rVV10 run on C15H26O3S (P1), at 1 GPa (remark: doubtful: the cell may not be fully relaxed) finished: volume = 7.6 Å³/atom [measured: C15H26O3S (P1) at ambient pressure: volume 8.56 Å³/atom (293 K, diffraction)]
revPBE0 run on Hg3Zn5S6Te2 (P3m1), -0.5% uniaxial strain along [0001] finished: volume = 24.7 Å³/atom
DFT (r2SCAN) run on Sr3Y4O9 (R3) finished: volume = 16.2 Å³/atom
hybrid DFT (HSE06) run on K2CaBr4 (I4/mmm) finished: volume = 38.4 Å³/atom
hybrid DFT (HSE06) run on MoP2 (C2/m) finished: volume = 14.3 Å³/atom
DFT (r2SCAN) run on SrCaAg2O4 (P-1) finished: volume = 14.4 Å³/atom
DFT (PBEsol) run on Pb2SnSTe2 (I4/mmm), at 1.5 GPa finished: volume = 29.6 Å³/atom
DFT (r2SCAN) run on CdZn3S2Te2 (R3m) finished: volume = 25.3 Å³/atom
PET-OMAD-S (machine-learned potential) run on Sr2SnBi2 (Immm) finished: volume = 33.6 Å³/atom
PET-OMat-S (machine-learned potential) run on CuAuBiSn2 (P3m1) finished: volume = 24.5 Å³/atom
DFT (PBEsol) run on HfMn3Ga8 (P3m1), at 6 GPa finished: volume = 14.8 Å³/atom
DFT (r2SCAN) run on Cd5S2SeTe2 (Cm) finished: volume = 29.7 Å³/atom
PET-MAD-S 1.6+D3(BJ) (machine-learned potential) run on Ga7P2As3Sb2 (Cm), at 1 GPa finished: volume = 22.9 Å³/atom
SevenNet-l3i5 (machine-learned potential) run on Cd4Pd2GaAl (P-6m2), +1.2% biaxial strain in the (0001) plane finished: volume = 19.2 Å³/atom
SCAN+rVV10 run on KNa2VO4 (I-42m) finished: volume = 14.6 Å³/atom
DFT (r2SCAN) run on Ba2Au6SiGe (P4mm), at 2 GPa finished: volume = 22.6 Å³/atom
DFT (PBEsol) run on ZnWO4 (P2/c) finished: volume = 11.0 Å³/atom [measured: volume 11.03 Å³/atom (diffraction)]
rev-vdW-DF2 run on anti-CdI2-type Ta2C finished: volume = 13.8 Å³/atom [measured: volume 13.77 Å³/atom (293 K, diffraction)]
PET-OMat-S (machine-learned potential) run on U2OsC2 (I4/mmm) finished: volume = 14.9 Å³/atom
DFT-LDA run on Li2AgCl (Cmcm) finished: volume = 16.3 Å³/atom
DFT (r2SCAN) run on Ga4Al3NAs6 (R3m) finished: volume = 21.0 Å³/atom
DFT (r2SCAN) run on SrTa2O6 (P-31m) finished: volume = 14.5 Å³/atom [measured: SrTa2O6 (Pnma): volume 13.12 Å³/atom (diffraction)]
PET-OMat-S (machine-learned potential) run on Tm2PdPtAs2 (P-4m2) finished: volume = 21.3 Å³/atom
DFT-LDA run on AlN (F-43m) finished: volume = 10.2 Å³/atom [measured: AlN (P63mc): volume 10.43 Å³/atom (diffraction)]
hybrid DFT (HSE06) run on Co5NiGe4 (Pm) (remark: doubtful) finished: volume = 13.7 Å³/atom
MACE-MPA-0 (machine-learned potential) run on Ti4CoAg (P4/mmm) finished: volume = 15.8 Å³/atom
PET-OMat-S (machine-learned potential) run on CuPtNi2Al2 (Amm2), -1.6% uniaxial strain along [001] finished: volume = 12.7 Å³/atom
DFT (r2SCAN) run on NaCrTe2 (P-3m1) finished: volume = 26.4 Å³/atom
PET-OMAD-S (machine-learned potential) run on MgZr4In5 (P4/mmm) finished: volume = 21.3 Å³/atom
PET-OMat-S (machine-learned potential) run on TiTaCo3Ni (R3m) finished: volume = 12.5 Å³/atom
DFT (PBEsol) run on ordered Hg0.75Zn0.25Se (Amm2) finished: volume = 27.1 Å³/atom
DFT (r2SCAN) run on MgAu2SiSe4 (I-42m) finished: volume = 24.7 Å³/atom